Simulation summary

compound; symmetry; system; theory; remark; result; observed
ordered Sn0.5Ge0.25Si0.25; P-4m2, #115; -1.5% isotropic strain within the (001) plane; DFT-LDA; -; volume per atom 26.5 Å3/atom; -
AuSn2; I4/mmm; -1.2% biaxial strain in the (001) plane; GGA-PBEsol; -; volume per atom 22.7 Å3/atom; unstrained AuSn2 (Pbca): volume 23.88 Å³/atom (diffraction)
Hf3Zr4C2N5; I4mm; +1.6% biaxial strain in the (001) plane; GGA-PBEsol; -; volume per atom 12.2 Å3/atom; -
bcc iron; Im-3m, #229; +2% isotropic strain within the (001) plane; revTPSS; -; volume per atom 11.2 Å3/atom; unstrained Fe (Im-3m): volume 11.73 Å³/atom (diffraction)
ordered InAs0.5Sb0.5; R-3m, #166; -; GGA-PBE; -; volume per atom 26.4 Å3/atom; -
L10 NiCu; P4/mmm, #123; -; SCAN; doubtful; DOS within ~0.2 eV of EF 1.028 states/eV per atom; -
PdNiGe2; P2_1/m, #11; -; GGA-PBEsol; -; DOS within ~0.2 eV of EF 0.352 states/eV per atom; -
WMo3S4Se4; P3m1, #156; applied [11-20]–[1-100] shear of +3.6%; rev-vdW-DF2; doubtful: the gap is so narrow that the bands may be inverted; conduction-band effective mass 0.64 m_e; -
α-germanium telluride; -; +1.5% isotropic strain within the (0001) plane; GW (G₀W₀@PBE); -; calculated VBM–CBM gap 0.57 eV; unstrained GeTe (R3m): optical gap 0.5 eV
zinc-blende GaP; F-43m; -; GGA-PBE; -; calculated minimum direct band gap 2.080 eV; smallest direct gap 2.89 eV (zincblende, 0 K)
NaTaN2; R-3m, #166; +1.5% isotropic strain within the (0001) plane; GGA-PBEsol; -; "ΔE vs. the undeformed cell 7.792 meV atom⁻¹; mean in-plane stress (negative in compression) 7.020 GPa"; -
PtPdSe4; P2_1/c, #14; +3% [010] uniaxial strain, lateral dimensions fixed; rev-vdW-DF2; -; "avg. NN distance rNN 2.450 angstrom; shortest Se–neighbor distance in the first coordination shell 2.442 angstrom; longest Se–neighbour distance in the first coordination sphere 2.479 angstrom"; -